Within PBEsol+DMFT, hexagonal Sc3Ti3FeBiSb (P-6, hexagonal) is found to have a largest lasting moment of a d shell in the paramagnet of 0.467 μB, a largest instantaneous moment of a d shell of 1.847 μB and a mass enhancement of the quasiparticles of 1.228.
The point defect In_{Ge} (5-fold site) in orthorhombic Y2TaPt4Ge3 (C222, orthorhombic) (substitution level 1/9) was studied in HSE12s, where its density of states within about 0.4 eV of the Fermi level equals 0.463 states/eV per atom.
The (11-20) surface plane of rhombohedral AuSn2Sb (R-3m, rhombohedral) (8.4 Å slab) was studied in PBEsol, where its surface energy equals 0.60 J/m².
The (010) surface of InGaAsSb (Cm) (8.6 Å film) was studied in HSE06, where its computed band gap equals 1.49 eV.
The (10-10) surface plane of hexagonal MgCuP (P63mc, hexagonal) (10.2 Å slab) was studied in r2SCAN+D3(BJ)-ATM (remark: doubtful: the cells may differ in a second way, such as a distortion that only some of them made, so their differences needn't come from the stated change), where its surface energy equals 1.25 J/m².
The point defect P_{S} (site 3 of 4) in monoclinic KYGeS4 (P21, monoclinic) (substitution level 1/16) was studied in HSE06, where its computed widest gap near the Fermi level equals 1.389 eV, its computed gap between filled and empty levels equals 1.266 eV, its net spin moment of the cell equals 1 μB and its largest spin moment on one atom equals 0.374 μB. As measured, undoped KYGeS4 (P21) has a band gap of 3.15 eV.
The neutral point defect V_{In} in monoclinic ordered In0.25Ga0.75As0.25Sb0.75 (Cm, monoclinic) (32-atom host supercell, chemical potentials taken from the elemental phases) was studied in HSE06 (remark: doubtful: it includes the strain energy of another functional's geometry), where its formation energy equals 0.60 eV.
The (010) surface plane of orthorhombic ordered Cs0.5Li0.5CuBr2 (I222, orthorhombic) (12.5 Å slab) was studied in HSE06, where its computed band gap equals 3.98 eV.
Within HSE06, monoclinic ordered In0.2Al0.8As0.4Sb0.6 (Cm, monoclinic) is found to have a computed band gap of 1.45 eV.
tetragonal LaYAgCu (P4mm, tetragonal) was studied in r2SCAN, where its density of states within about 0.2 eV of the Fermi level equals 0.784 states/eV per atom.
Within HSE12s, MgCd4Se5 (Cm) is found to have a mean electron effective mass of 0.14 electron masses.
Within HSE06, the point defect Au_{Ti} in tetragonal Ti2Ag (I4/mmm, tetragonal) (substitution level 1/18) is found to have a density of states within about 0.4 eV of the Fermi level of 0.477 states/eV per atom.
A (110) film of LaCN2F (about 13 Å thick (on the ordered crystal's own axes)) was studied in HSE06, where its ionization potential equals 6.00 eV.
The (101) surface plane of tetragonal BaLa2O2 (I4/mmm, tetragonal) (8.1 Å slab) was studied in r2SCAN, where its mean distance to the nearest neighbour equals 2.640 Å, its distance between the film's outermost nuclei equals 6.366 Å and its shortest distance between two atoms equals 2.275 Å.
Cd substituting for In (next to 11 Au and 1 In) in Au8In3 (C2/m) (1 in 9) was studied in HSE06 (remark: doubtful: it includes the strain energy of another functional's geometry), where its substitution energy equals -0.07 eV.
Within r2SCAN+SOC, the point defect Ga_{Pt} in rhombohedral Mg4Pt2PdAu (R-3m, rhombohedral) (substitution level 1/8) (remark: doubtful: it includes the strain energy of another functional's geometry) is found to have a substitution energy of 1.34 eV.
Within HSE06, tetragonal ordered Cd0.2Zn0.8O (I-4, tetragonal) is found to have a lattice constant a of 7.363 Å and a lattice constant c of 4.681 Å.
Within r2SCAN+rVV10, the neutral point defect Pd_{Se} in a sheet of palladium selenite (PdSeO3) (supercell of 40 atoms) (remark: doubtful) is found to have an ionization potential of 5.11 eV.
Within EAM (force field), the (110) surface plane of tetragonal FePt2Au (P4/mmm, tetragonal) (3.9 Å slab) is found to have a surface energy of 2.06 J/m².
Within PBEsol, the point defect Gd_{Ru} in CsCl-type ruthenium aluminide (12.5% Gd substitution) is found to have a density of states within about 0.4 eV of the Fermi level of 0.520 states/eV per atom, a spin polarisation near the Fermi level of 0.97 %, a net spin moment of the cell of 7.299 μB and a largest spin moment on one atom of 6.994 μB.
Within PBEsol, the neutral point defect V_{Pt} in cubic Hf6PtSn (Pm-3, cubic) (32-atom host supercell, chemical potentials taken from the elemental phases) is found to have a formation energy of 5.20 eV.
The neutral point defect V_{Cd} (next to 1 Se and 3 Te) in trigonal ordered Mg0.25Cd0.75Se0.25Te0.75 (P3m1, trigonal) (32-atom host supercell, chemical potentials taken from the elemental phases) was studied in optPBE-vdW (remark: doubtful: it includes the strain energy of another functional's geometry), where its formation energy equals 2.22 eV.
Within r2SCAN, the neutral point defect Sb_{Au} (8-fold site) in tetragonal Ca4Au3Sb (I4/mmm, tetragonal) (32-atom host supercell, chemical potentials taken from the elemental phases) is found to have a formation energy of -0.85 eV.
Within r2SCAN, cubic Ca6HfSe8 (Fm-3m, cubic) is found to have a density of 4.265 g/cm³, a mean distance to the nearest neighbour of 2.835 Å, a lattice constant a of 11.78 Å and a mean distance from Se to its 5 nearest neighbours of 2.916 Å.